DFT results

compound; space group; case; theory; remark; result; experiment
MoNb₂O₃; P4/mmm, tetragonal; -; PBEsol; -; volume 11.9 Å3/atom; -
Hf₂ScN₃; P3̄m1, trigonal; -; r²SCAN; -; calculated E_g 0.00 eV; -
Al₂BaSi₂O₈; P4₂22, tetragonal; -; PBEsol; -; volume 16.7 Å3/atom; Al2BaSi2O8 (P21/c): volume 14.35 Å³/atom (diffraction)
V₈Hf₃CuO₂₄; P1̄, triclinic; -; PBE0; -; "largest local moment 0.74 μ_B; net magnetization 0.00 T; min(E_non-FM) − E_FM -16 meV per magnetic atom"; -
UYO₄; I4₁/amd, tetragonal; -; r²SCAN; -; volume 12.6 Å3/atom; -
Cu₄₃Pt₅K₂; P3, trigonal; -; r²SCAN; -; net magnetization 0.00 μ_B/atom; -
CaB₂O₄(I); -; -; r²SCAN+U, scaled to measurement; -; E_em(Mn²⁺) from r²SCAN+U 2.32 eV; -
AlLaSrGeO₆; F4̄3m, cubic; -; r²SCAN; -; "volumetric mass density 6.40 g/cc; energy above the lowest-energy combination of other phases 27 meV/atom; cohesive energy of the solid 6.05 eV per atom"; -
Ba4Te3Br; I4/mmm; -; r²SCAN+rVV10; -; "rigidity modulus 18 GPa; Young's modulus (Y) 45 GPa"; -
Zn3CrN4; Pmn21; -; r²SCAN; -; formation energy from the elements -0.27 eV per atom; -
Y₂SrTe₄; Pnma, orthorhombic; -; r²SCAN+rVV10; -; volume 34.1 Å3/atom; -
K₂C₂O₄; Pbam, orthorhombic; -; r²SCAN+rVV10; -; "energy gain upon hole self-trapping 1.20 eV; STH level depth 3.15 eV"; -
Hf₂Au₃NaO₆; C2/m, monoclinic; -; an optimally tuned hybrid (PBE-based); -; "tuned short-range exact-exchange admixture 31.5 %; Wannier spread Ω of the orbital used for tuning 1.52 Å²"; -
BeZrF6; Pnma; -; PBEsol; -; net magnetization 0.00 μ_B/atom; -
Pt₅Li₁₄B₁₀C₁₀; P3m1, trigonal; -; r²SCAN+D4; -; "largest local moment 0.11 μ_B; net magnetization 0.01 T; magnitude of the spin polarisation P at the Fermi energy 4 %"; -
MgZr3N4; I4/mmm; (100) surface; r²SCAN; on (100), O next to Zr, H to N; dissociative chemisorption energy of H₂O with fragments on neighbouring sites at the r²SCAN level -1.17 eV; -
TaGa₂SbO₈; Pc, monoclinic; carriers: electrons; HSE06; -; "effective mass m* of electrons along the axis of smallest mass from the HSE06 hybrid functional 0.38 mₑ; m_e* (HSE06, heaviest direction) 0.53 mₑ; assured HSE06 electron DOS effective mass 0.43 mₑ; HSE06 Fermi surface complexity factor for electrons 0.9; assured electron complexity factor (HSE06) 0.9; min[E_CB2(k) − E_CB1(k)] for k near the CBM (HSE06) 0.45 eV"; -
LiZnSnSbO6; Pnn2; -; DD-r²SCANH with spin-orbit coupling; -; excess of the smallest direct bandgap over the fundamental bandgap at the DD-r2SCANH level 0.00 eV; -
Ca2AlO3Cl; P4/nmm; -; r²SCAN+rVV10; -; volume 13.4 Å3/atom; -
LiHgCdInS4; P2/m; -; HSE06+D3; -; net magnetization 0.00 μ_B/atom; -
Mg6SbPN2; Fm-3m; -; r²SCAN; -; formation energy from the elements -0.80 eV per atom; -
MgBi₂O₆; P3̄1m, trigonal; (0001) facet; r²SCAN; may be polar; E_surf 1.12 J m⁻²; -
Ba2ZrSe2S2; I4/mmm; -; r²SCAN; -; formation energy from the elements -2.06 eV per atom; -
Ca3Ru4Ge4; I-43m; -; r²SCAN; -; "rigidity modulus 46 GPa; Young's modulus (Y) 122 GPa"; -